According to DFT (r2SCAN), Ba6PuO8 (Fm-3m, no. 225) has a formation energy relative to the convex hull of 27 meV/atom, an energy of cohesion of 5.47 eV per atom, a ρ of 6.15 g/cc and a SOC-corrected formation energy of -2.944 eV per atom.
According to DFT (r2SCAN), Gd2CoGa8 (P4/mmm) has a Gd 5d PDOS per atom integrated over occupied states of 2.6, a band center ε_5d − EF of occupied Gd states of -2.87 eV, a Gd 4f PDOS per atom integrated over occupied states of 7.0, a band center ε_4f − EF of occupied Gd states of -4.96 eV, a Co 3d PDOS per atom integrated over occupied states of 8.0 and a band center ε_3d − EF of occupied Co states of -1.76 eV.
At the DFT (r2SCAN) level, La2Ag2Sn (P4/mbm, no. 127) shows a dNN(Ag–Ag) of 2.74 Å, an Ag–Sn nearest-neighbor distance of 3.07 Å and a La–Ag nearest-neighbor distance of 3.11 Å.
According to r2SCAN + spin-orbit coupling, MnCoRhGe (F-43m, no. 216) has a magnetization due to electron spin of 1.15 T. In experiments on it, the saturation moment per atom is 1.225 μB (LiMgPdSn-type (Y-type) cubic Heusler, 5 K, vibrating sample magnetometry up to 50 kOe).
At the DFT (r2SCAN) level, Li3NdEr2Se6 (C2/m, no. 12) shows an electron effective mass along the a axis of 0.42 m₀, an electron effective mass along b of 0.42 m₀ and an effective mass of electrons along the ab-plane normal of 0.54 m₀.
At the DFT (r2SCAN) level, Y2NiIrAl4 (Amm2, no. 38) shows a volume per atom of 18.4 Å³/atom.
At the DFT (r2SCAN) level, Y2Ni3CuSi4 (P-4m2, no. 115) shows a ħω_p (intraband, unscreened) of 5.21 eV, a minimum Drude plasma frequency over polarization directions of 4.37 eV, a lowest plasmon energy of 17.22 eV, a plasmonic quality factor −ε1/ε2 at 633 nm of 0.11, a total solar absorptance of an opaque surface of 42 % and a fraction of daylight transmitted by a 10-nm-thick film of 38 %.
According to DFT (r2SCAN), Pt2FeAl (P4/mmm, no. 123) has an E_form of -0.70 eV per atom.